## tetragonal MoPt4 [I4/m]
GGA-PBEsol results
bulk elastic modulus: 298 GPa

## Mg8Au3Bi2 [Cmmm], (010) surface, 7.3 Å film
GGA-PBEsol results
surface energy σ: 0.63 J m⁻²

## monoclinic ordered Mg0.25Zn0.75S0.75Te0.25 [Pm], Li dopant on a Zn site (site 3 of 3), 16.7% Li
r²SCAN results
unit cell dimension a: 6.655 angstrom
b lattice parameter: 3.787 angstrom
c: 7.058 angstrom
average distance from the dopant site to its 4 nearest neighbors: 2.516 angstrom
atomic volume change ΔΩ/Ω0: -1.187 %

## RhPdZnGa, (110)-oriented slab, about 8 Å thick
HSE results
remark: doubtful
mean density of states in a window of roughly ±0.2 eV centred on EF: 0.297 states/eV per atom

## D022 TaAl3 [I4/mmm], Hg dopant on an Al site (site 1 of 2), 1 in 27
r²SCAN results
unit cell dimension a: 3.854 angstrom
c: 8.536 angstrom
average distance from the dopant site to its 12 nearest neighbors: 2.861 angstrom
atomic volume change ΔΩ/Ω0: 1.310 %

## rhombohedral La2Ru3Fe [R-3m], neutral La-on-Fe antisite, 24-atom cell
r²SCAN results
mean density of states in a window of roughly ±0.4 eV centred on EF: 0.881 states/eV per atom
spin polarisation near the Fermi level: -23.30 %
total magnetic moment per cell: 13.56 μB
largest single-site spin moment (m_max): 2.984 μB

## orthorhombic MnCr2TeO8 [Cmmm]
MS0 results
remark: not the ground state; doubtful: it includes the strain energy of another functional's geometry
heat of formation: -1.93 eV per atom

## tetragonal Ba3IrO7 [P4/mbm], (100) slab, 7.8 Å film
HISS results
magnetic moment: 0.09 Bohr magnetons per atom

## trigonal Cr2Nb2C3Si [P3m1]
r²SCAN results
heat of formation: -0.28 eV per atom

## orthorhombic Na3Ca2BiO6 [Fddd], (001) slab, 5.0 Å film
LAK results
CBM depth below vacuum: 2.21 eV

## trigonal RuCu3Al6 [P3m1], Fe dopant on an Al site (site 3 of 6), 1 in 24
HSE results
remark: doubtful: it includes the strain energy of another functional's geometry
energy of substitution: 1.40 eV

## monoclinic Pb6SnSe4Te3 [Cm], Bi dopant on a Pb site (site 3 of 6), 1 in 18
GGA-PBEsol results
unit cell dimension a: 7.601 angstrom
b lattice parameter: 4.366 angstrom
c: 25.56 angstrom
average distance from the dopant site to its 6 nearest neighbors: 3.058 angstrom
atomic volume change ΔΩ/Ω0: -0.065 %

## tetragonal zircon BiVO4, Li dopant on a vanadium site, 12.5% Li
r2SCAN+D3(BJ) results
total magnetic moment per cell: 2 μB
largest single-site spin moment (m_max): 0.354 μB

## orthorhombic TiIr2 [Pnma]
v2-sregTM results
mean density of states in a window of roughly ±0.4 eV centred on EF: 0.621 states/eV per atom

## BaMg2AuZn [I4mm]
r²SCAN results
V/N: 25.5 Å³/atom

## tetragonal Co2PtAl3 [P4/mmm], (110) slab, 7.9 Å film
GGA-PBEsol results
mean density of states in a window of roughly ±0.2 eV centred on EF: 0.656 states/eV per atom
spin polarisation near the Fermi level: -20.10 %
largest single-site spin moment (m_max): 0.783 μB

## BaSn3 [P63/mmc]
r²SCAN results
V/N: 32.5 Å³/atom
lab value: volume 30.93 Å³/atom (120 K, diffraction)

## monoclinic FeTeO3F [P2_1/c], (001) slab, 6.2 Å film
r²SCAN results
remark: not the ground state
largest single-site spin moment (m_max): 3.848 μB

## orthorhombic FeAl6 [Cmcm], Sb dopant on a Fe site, 1 in 4
r²SCAN results
unit cell dimension a: 7.596 angstrom
b lattice parameter: 6.631 angstrom
c: 8.732 angstrom
average distance from the dopant site to its 10 nearest neighbors: 2.882 angstrom
atomic volume change ΔΩ/Ω0: 7.454 %

## rhombohedral CaBiO3 [R3]
GGA-PBEsol results
bulk elastic modulus: 98 GPa

## orthorhombic FeSeO4 [Pmn2_1], N dopant on an O site (site 1 of 3), 3.12% N
HSE results
remark: not the ground state
calculated energy of the lowest unoccupied state relative to the highest occupied state: 1.408 eV
total magnetic moment per cell: 33 μB
largest single-site spin moment (m_max): 4.106 μB

## rhombohedral Co3Ga3Ge [R-3m]
BLYP results
mean density of states in a window of roughly ±0.4 eV centred on EF: 0.611 states/eV per atom
spin polarisation near the Fermi level: -7.80 %
largest single-site spin moment (m_max): 0.371 μB

## monoclinic Mg2BN2Br [C2/c], (010) slab, 9.9 Å film
r²SCAN results
CBM depth below vacuum: 2.54 eV

## Ga8TeSe5S2 [P3m1], neutral Se vacancy (site 5 of 5), 48-atom cell, from the pure elements
rVV10 results
formation enthalpy: 2.65 eV

## RbNaSe [P4/nmm], neutral O interstitial, 24-atom cell, from the pure elements
r²SCAN results
formation enthalpy: -0.99 eV

## tetragonal Ca4La2As3O2 [I4/mmm]
GGA-PBEsol results
lowest ω_opt(Γ) (< 0 if imaginary): 58.17 1/cm

## tetragonal ordered Zr0.25Ti0.75Fe [P4/mmm], neutral Zr-on-Ti antisite (site 2 of 3), 32-atom cell
HSE results
remark: doubtful
mean density of states in a window of roughly ±0.4 eV centred on EF: 0.165 states/eV per atom

## tetragonal NiCu2Zn3 [P4/mmm], (110) slab, 5.6 Å film
LDA results
vacuum work function: 4.23 eV

## monoclinic ordered LaYbSe2.5S0.5 [Cm]
HSE results
remark: doubtful: it includes the strain energy of another functional's geometry
formation energy referenced to the Cmcm phases of LaYbS3 and LaYbSe3: 14.21 meV atom⁻¹

## Ru3Rh2CoAl6 [Immm], (001) surface, 12.5 Å film
GGA-PBEsol results
surface energy σ: 2.47 J m⁻²

## monoclinic Cs2Al2P2S [C2/m]
GGA-PBEsol results
hole effective mass mh* harmonically averaged over directions: 0.612 m_0
GH: 20.30 GPa
modulus of elasticity (Hill average): 49.91 GPa
ν (Hill average): 0.230
polycrystalline longitudinal elastic wave velocity vl: 3.999 km s⁻¹

## V6MnIn [Pm-3], neutral V-on-In antisite, 32-atom cell
r2SCAN+rVV10 results
mean density of states in a window of roughly ±0.4 eV centred on EF: 0.922 states/eV per atom